How well do first-principles methods describe MoC4O4F6 (P-1)?

Volume
- calculated, r2SCAN+U+rVV10: 12.66 Å³/atom
- experiment: 13.44 Å³/atom (173 K, diffraction)